Calculated properties

[r2SCAN+rVV10] PtRuGeSi (#4) (remark: doubtful: it includes the strain energy of another functional's geometry): ΔH_f = -0.4 eV atom⁻¹
[DFT (PBEsol)] ZrNiLi2S4 (#10): ΔH_f = -1.2 eV atom⁻¹
[PBE+D3(BJ)] Zn2NI (#156): mean atomic volume = 20 Å³ per atom
[r2SCAN+rVV10] PtCo (#221): DOS near E_F (about ±0.2 eV) = 0.772 states/eV per atom, Fermi-surface average of v_F = 4.578 10⁵ m/s, DOS spin polarization near E_F = -77.30 %, largest single-site spin moment (m_max) = 2.196 μ_B [measured: PtCo (CuAuI type, P4/mmm): ordered moment 1.6 μB (for Co, ordered)]
[DFT (PBE)] CuRu (#221): calculated E_g = 0.0 eV
[PBE0] Al2AsSb (#160), +1% uniaxial strain along [11-20]: calculated E_g = 1.7 eV
[DFT (PBE)] NiFe3B4 (#8), +1% uniaxial strain along [100], other dimensions held: DOS near E_F (about ±0.2 eV) = 0.634 states/eV per atom, DOS spin polarization near E_F = -20.54 %, largest single-site spin moment (m_max) = 1.125 μ_B, energy relative to the unstrained structure = 0.947 meV per atom, axial stress under uniaxial loading (tensile positive) = 3.742 GPa
[DFT (r2SCAN)] CrVO4-type PVO4, -1.2% uniaxial strain along [100] (remark: not the ground state): largest single-site spin moment (m_max) = 1.891 μ_B [measured: unstrained PVO4 (Cmcm): ordered moment 0.8 μB (for V, 2 K, neutron powder diffraction)]
[SevenNet-0 (machine-learned potential)] TaSbO5 (Pm), +1.6% biaxial strain in the (100) plane (remark: doubtful): energy relative to the unstrained structure = 8.020 meV per atom, avg. in-plane stress (+ = tension) = 5.647 GPa
[MS2] zinc-blende SnC (#216): calculated E_g = 0.7 eV
[PBE+SOC] Ti3Hg (#221) (remark: doubtful: it includes the strain energy of another functional's geometry): ΔH_f = -0.3 eV atom⁻¹
[DFT (PBE)] 2H-GaAgO2 (#194): lattice parameter a = 3.039 Å, cell length c = 12.52 Å, calculated density = 6.951 g cm⁻³, average nearest-neighbor distance ⟨d_NN⟩ = 2.049 Å, shortest Ag nearest-neighbour distance = 2.116 Å, d_max from Ag to its first coordination shell = 2.116 Å
[DFT (PBE)] CuIO3 (#173): ΔH_f = -0.1 eV atom⁻¹
[hybrid DFT (HSE06)] cinnabar-type HgSe, on the lattice of HgS: calculated E_g = 1.1 eV [measured: unstrained HgSe (F-43m): band gap 0.0 eV (zero-gap material)]
[LAK] B2PN, ultrathin sheet: CBM depth below vacuum = 2.9 eV
[DFT (r2SCAN)] ScSbSe3, ultrathin sheet: CBM effective mass = 0.26 m_e